MACE-MPA-0 (machine-learned potential) predicts that ZnIn2GeO6 in P-6m2 has a lowest optical phonon at the zone centre (negative if imaginary) of 58.77 cm⁻¹. SevenNet-l3i5 (machine-learned potential) gives magnesium copper aluminum oxide (MgCuAl4O8) in F-43m a lowest optical phonon at the zone centre (negative if imaginary) of 146.8 cm⁻¹. SevenNet-l3i5 (machine-learned potential) predicts that bismuth ruthenium oxide (BiRuO3) in R3c has a lowest optical phonon at the zone centre (negative if imaginary) of 80.04 cm⁻¹. DFT (PBEsol) gives tin selenide (SnSe2) in I-42d a lowest optical phonon at the zone centre (negative if imaginary) of 28.54 cm⁻¹. PET-OMat-S (machine-learned potential) gives ReFePt4Ga2 in R-3m a lowest optical phonon at the zone centre (negative if imaginary) of 16.20 cm⁻¹. PET-OMat-S (machine-learned potential) predicts that Al3AsSb2 in I-4m2 has a lowest optical phonon at the zone centre (negative if imaginary) of 63.74 cm⁻¹. DFT (PBE) predicts that CsSe2O6 in Fd-3m (remark: doubtful) has a lowest optical phonon at the zone centre (negative if imaginary) of -126.3 cm⁻¹. DFT (r2SCAN) predicts that yttrium gallium nitride (Y5GaN6) in P-6m2 has a lowest optical phonon at the zone centre (negative if imaginary) of 76.73 cm⁻¹. DFT (PBEsol) predicts that 4H-SiC has a lowest optical phonon at the zone centre (negative if imaginary) of 188.8 cm⁻¹ and a mean electronic relative permittivity of 7.154. Experiment gives SiC (P63mc) an electronic permittivity of 6.56 (4H, in the basal plane). PBE+D3(BJ) predicts that GeSSe in P3m1 has a lowest optical phonon at the zone centre (negative if imaginary) of 147.5 cm⁻¹. PET-OMAD-S (machine-learned potential) predicts that copper magnesium arsenide (CuMg4As3) in P-6m2 has a lowest optical phonon at the zone centre (negative if imaginary) of -138.1 cm⁻¹. DFT (PBEsol) gives KBe2BO3F2 in R32 (pressure: 10 GPa) a lowest optical phonon at the zone centre (negative if imaginary) of 158.6 cm⁻¹, a mean electronic relative permittivity of 2.618, a long-wavelength refractive index (mean over directions) of 1.618 and a birefringence (extraordinary less ordinary index) of -0.063. In the lab, KBe2BO3F2 (R32) at ambient pressure shows a refractive index of 1.492 (at 400 nm, in the basal plane) and a size of the birefringence of 0.088 (at 400 nm, optically negative). DFT (PBEsol) gives lutetium gallium aluminum oxide (LuGaAl2O6) in Cm a lowest optical phonon at the zone centre (negative if imaginary) of 88.12 cm⁻¹. DFT (r2SCAN) predicts that In2GaP2As in Imm2 has a lowest optical phonon at the zone centre (negative if imaginary) of 69.73 cm⁻¹. PET-OMAD-S (machine-learned potential) predicts that a nanosheet of gold indium sulfide (AuInS2) has a lowest optical phonon at the zone centre (negative if imaginary) of 24.56 cm⁻¹. PET-OMat-S (machine-learned potential) predicts that tungsten vanadium nitride (WVN2) in P3m1 has a lowest optical phonon at the zone centre (negative if imaginary) of 94.10 cm⁻¹. DFT (PBEsol) gives ordered Cd0.5Zn0.5O in R3m a lowest optical phonon at the zone centre (negative if imaginary) of 60.89 cm⁻¹. DFT (r2SCAN) predicts that ordered YSc0.5Ga0.5N2 in P4mm (lattice parameters set to Y2ScInN4 values) has a lowest optical phonon at the zone centre (negative if imaginary) of -242.0 cm⁻¹. PET-OMat-S (machine-learned potential) gives Ti2VWMn4 intermetallic in R-3m a lowest optical phonon at the zone centre (negative if imaginary) of 159.3 cm⁻¹. GFN1-xTB (tight binding) gives ordered Ga0.75Al0.25N in P-43m (+1.6% biaxial strain parallel to (001)) a lowest optical phonon at the zone centre (negative if imaginary) of 119.5 cm⁻¹. SevenNet-l3i5 (machine-learned potential) gives ordered MgS0.2Te0.8 in R3m a lowest optical phonon at the zone centre (negative if imaginary) of 27.68 cm⁻¹. DFT (PBEsol) predicts that half-Heusler TiPtSn in F-43m (+1.5% biaxial strain parallel to (001)) has a lowest optical phonon at the zone centre (negative if imaginary) of 178.5 cm⁻¹, a mean electronic relative permittivity of 20.31 and a long-wavelength refractive index (mean over directions) of 4.507. PBE+D3 predicts that CdHgI4 in P-4m2 (-2.25% biaxial strain in the (001) plane, other dimensions held) has a lowest optical phonon at the zone centre (negative if imaginary) of 15.36 cm⁻¹. SevenNet-0 (machine-learned potential) predicts that strontium tin lead oxide (Sr6SnPbO2) in Fm-3m has a lowest optical phonon at the zone centre (negative if imaginary) of 38.21 cm⁻¹.